Simulation summary

La2YInN in P4/mmm
functional: rMS-RPBEl
remark: doubtful: it includes the strain energy of another functional's geometry
formation energy: -0.88 eV/atom

TaTiMoP3 in R3
functional: r²SCAN+SOC
density of states within about 0.2 eV of the Fermi level: 0.148 states/eV per atom

TiRh7 in Fm-3m, (001) biaxial strain, ε = +1%
functional: GFN1-xTB (tight binding)
lowest optical phonon at the zone centre (negative if imaginary): 98.53 cm⁻¹

TiPt2S2Se4 in Cm
functional: HSE06+D3(BJ)
remark: doubtful: it includes the strain energy of another functional's geometry
formation energy: -0.74 eV/atom

ordered Sn0.5Si0.5O2 in Cmmm, (001) biaxial strain, ε = -3%
functional: SevenNet-l3i5 (machine-learned potential)
volume: 9.8 Å³/atom

MoAu5 in P2/m
functional: PBEsol+SOC
net magnetic moment: 0.34 μB/atom

B2 CoGa in Pm-3m
functional: LDA
density of states within about 0.2 eV of the Fermi level: 0.684 states/eV per atom
mean Fermi velocity: 2.771 10⁵ m/s

ZrIr2Zn in P4/mmm, (110) biaxial strain, ε = +1.5%
functional: PET-OMat-S (machine-learned potential)
volume: 16.1 Å³/atom

Ba3Sr3B2P2O6 in P-6m2
functional: r²SCAN
volume: 20.8 Å³/atom

Sc3Pd2Cu in P4/mmm
functional: PBEsol
volume: 17.1 Å³/atom

NbAu in Pmma
functional: LDA
volume: 16.7 Å³/atom

LiCuSc2S4 in I-42m, at the lattice parameters of LiCuSc2Se4
functional: HSE06
calculated band gap: 2.81 eV

wurtzite beryllium telluride
functional: PBEsol
remark: without LO-TO splitting
highest zone-center phonon frequency: 510 cm-1
experiment: BeTe (F-43m): highest zone-centre phonon = 461 cm⁻¹ (film, Raman scattering)

BaGa2 in Fd-3m
functional: PBEsol
density of states within about 0.2 eV of the Fermi level: 0.573 states/eV per atom
shear modulus (Hill average): 33.57 GPa
Young's modulus (Hill average): 80.83 GPa
elastic constant C11: 92.32 GPa
elastic constant C12: 22.08 GPa
elastic constant C44: 32.58 GPa

Sn7S2Se2Te3 in R-3m
functional: r²SCAN+rVV10
remark: doubtful: it includes the strain energy of another functional's geometry
formation energy: -0.37 eV/atom

AlTeAt in P-1
functional: HSE06+D3(BJ)
calculated band gap: 1.87 eV